First-principles data

Pb (Fm-3m) | revPBE | volume per atom: 32.9 A^3/atom; vs measured: volume = 30.32 Å³/atom (diffraction)
erbium palladium antimonide (ErPdSb) (#216) | rev-vdW-DF2 | volume per atom: 23.1 A^3/atom
Ni3Sn-type Mg3Cd | r²SCAN | cohesive energy: 1.64 eV per atom
weissbergite (thallium antimony disulfide) (#2) | vdW-DF2 (remark: it relaxed far from the starting structure) | ΔH_f: -0.45 eV per atom
NaYTe4O10 (P42/nbc) | r2SCAN+rVV10, corrected for spin-orbit coupling | ΔH_f: -1.72 eV per atom
TmZn (Pm-3m) | HSEsol | lattice parameter a: 3.482 Å; vs measured: a = 3.516 Å (CsCl type, 298 K)
delafossite AgInO2 (R-3m) | GGA-PBE | lattice parameter a: 3.336 Å | cell length c: 19.087 Å; vs measured: a = 3.276, c = 18.875 Å (3-layer polytype, powder X-ray diffraction)
potassium metaborate (#167) | r2SCAN+rVV10 | cohesive energy: 5.73 eV per atom